First-principles data

Crystal; Symmetry; Case; Functional; Remark; Result; measured
smithsonite (ZnCO3); R-3c; -; DFT (PBEsol); -; mean electron mass 0.67 electron masses; -
Al1 N4 Ti3; P3m1; -; WC; doubtful: it includes the strain energy of another functional's geometry; energy of formation -1.62 eV per atom; -
N4 Nb2 Ta1 Zr1; Cm; -; DFT (PBE); -; mean distance from the Ta site to its 6 nearest neighbours 2.223 Å; -
C1 N1 Zr2; R-3m; biaxially strained by +1% in the (0001) plane; r2SCAN meta-GGA; -; volume 12.8 Å³ per atom; -
S3 Se1 Ti2; P3m1; -; PBE+D3(BJ); -; "elastic constant C33 53.35 GPa; elastic constant C44 20.30 GPa; Poisson's ratio (Hill average) 0.197"; -
O3 Te3 W2; Cmmm; -; PET-OMAD-S (machine-learned potential); without LO-TO splitting; top optical phonon 718 cm⁻¹; -
Tl2As2SnS6; P-3; -; DFT (PBE); -; "elastic constant C33 21.32 GPa; elastic constant C44 6.98 GPa; Poisson's ratio (Hill average) 0.288; longitudinal speed of sound in a polycrystal 2.846 km/s; transverse speed of sound in a polycrystal 1.552 km/s; elastic Debye temperature 171.8 K"; -
Fe3 Pd2; I4/mmm; -; SevenNet-0 (machine-learned potential); -; lowest optical phonon at the zone centre (negative if imaginary) 126.0 cm⁻¹; -
Co1 Mo1 Ni1; P3m1; -; DFT (PBEsol); -; "density of states within about 0.2 eV of the Fermi level 1.123 states/eV per atom; mean Fermi velocity 3.065 10⁵ m/s; largest spin moment on one atom 0.893 μB; Drude plasma energy (mean over directions) 5.640 eV; Drude plasma energy (in the basal plane) 6.455 eV; Drude plasma energy (along c) 3.477 eV"; -
Cu1 Ni1; Pm-3m; -; DFT (PBEsol); -; energy of formation 0.09 eV per atom; -
C3 Hf1 Si2; P3m1; -; DFT (PBE); -; "density 5.815 g/cm³; mean distance to the nearest neighbour 1.830 Å; lattice constant a 3.216 Å; lattice constant c 8.630 Å; mean distance from the Hf site to its 3 nearest neighbours 2.082 Å"; -
Co2HfSi2; I4/mmm; -1.6% biaxial strain in the (001) plane; DFT (PBEsol); -; "lattice constant a 3.639 Å; lattice constant c 9.670 Å; density 9.142 g/cm³; mean distance to the nearest neighbour 2.334 Å; shortest distance from Hf to its first shell of neighbours 2.823 Å; longest distance from Hf to its first shell of neighbours 3.026 Å"; -
cubic perovskite LN; -; -; DFT (PBEsol); -; theoretical smallest direct gap 2.458 eV; LiNbO3 (R3c): smallest direct gap = 4.0 eV (single crystal, 298 K, direct transition)
wurtzite cadmium(II) sulfide; P6_3mc; -; HSE06 hybrid DFT; -; theoretical smallest direct gap 2.297 eV; band gap = 2.4 eV (greenockite)
Co1 Fe2 Ni2 Pt3; Cmmm; -; DFT (PBEsol); -; net moment 1.27 μB per atom; -
cubic strontium difluoride; Fm-3m; at p = 4 GPa; PET-MAD-S 1.6 (machine-learned potential); -; volume 15.4 Å³ per atom; SrF2 (Fm-3m) at ambient pressure: volume = 16.26 Å³/atom (diffraction)
Ge1 O4 Si1; F-43m; -; DFT (PBE); doubtful: it includes the strain energy of another functional's geometry; energy of formation -2.00 eV per atom; -
Hf1 N3 Zr2; P2/m; -; MACE-MPA-0 (machine-learned potential); -; volume 12.0 Å³ per atom; -
C5 Si4 Zr1; P3m1; -; DFT (PBE); -; mean electron mass 0.50 electron masses; -
Al1 Ga1 O3; R3m; biaxially strained by +0.8% in the (11-20) plane; DFT (PBEsol); -; theoretical smallest direct gap 2.912 eV; Al1 Ga1 O3 (alloy, R-3c): band gap = 6.45 eV (film, XPS energy-loss onset)
disodium disulfide; Fm-3m; at p = 6 GPa; r2SCAN meta-GGA; -; "density 2.383 g/cm³; mean distance to the nearest neighbour 2.677 Å; shortest distance from Na to another atom 2.677 Å"; NaS (α, Na2O2 type, P-62m) at ambient pressure: density = 2.01 g/cm³
NaLaZr2O6; Amm2; -; r2SCAN meta-GGA; -; theoretical band gap 3.94 eV; -
Ni1 Pd1 Pt2 Si4; Pm; -; MACE-MPA-0 (machine-learned potential); -; volume 14.4 Å³ per atom; -
B7 N8 Sb1; P-6m2; -; PBE+D3(BJ); -; energy of formation 0.36 eV per atom; -